Computed values

According to PBE+D3, BiBr3 (bismuth tribromide) [P-31m] has a calculated band gap of 2.46 eV. According to DFT (PBEsol), an ultrathin sheet of GeSe (germanium monoselenide) (+2% biaxial strain in its plane) has an ionization energy of 4.60 eV. According to HSE06+D3(BJ), 2H delafossite copper(I) aluminate (-3.6% biaxial strain in the (0001) plane, other dimensions held) has a calculated band gap of 3.49 eV. According to GFN1-xTB (tight binding), LiAg3Cl2Br2 [P4mm] (remark: without LO-TO splitting) has a highest zone-center phonon frequency of 321 cm-1. According to PET-OMat-S (machine-learned potential), CoCu2 [Fm-3m] has a volume of 13.8 Å³/atom. According to DFT (PBE), antiperovskite Na3OI (-2.4% biaxial strain in the (001) plane) has a calculated band gap of 2.09 eV. According to DFT (PBE), TaW [P4/mmm] has a density of states within about 0.2 eV of the Fermi level of 0.728 states/eV per atom and a mean Fermi velocity of 6.550 10⁵ m/s. According to SevenNet-0 (machine-learned potential), HfSiC2 [P6_3mc] (+0.5% biaxial strain in the (10-10) plane) has an energy relative to the unstrained cell of 0.574 meV/atom and a mean in-plane stress, positive in tension of 1.432 GPa. At the optB86b-vdW level, NbGa2 [P6/mmm] shows a formation energy of -0.13 eV/atom. According to PBE+D3(BJ), Ta2W2Se5Te3 [P3m1] (-0.75% biaxial strain in the (0001) plane) has a strain normal to the (0001) plane of 0.501 %. According to DFT (PBEsol), HfNbCN [R3m] (+1.5% biaxial strain in the (0001) plane) has a density of states within about 0.2 eV of the Fermi level of 0.339 states/eV per atom, a mean Fermi velocity of 6.656 10⁵ m/s, an energy relative to the unstrained cell of 8.320 meV/atom and a mean in-plane stress, positive in tension of 7.952 GPa. According to PET-OMat-S+D3(BJ) (machine-learned potential), LaCuS2 [P2_1/c] (at 8 GPa) has a volume of 18.1 Å³/atom. As measured, LaCuS2 (P21/c) at ambient pressure has a volume of 20.70 Å³/atom (diffraction).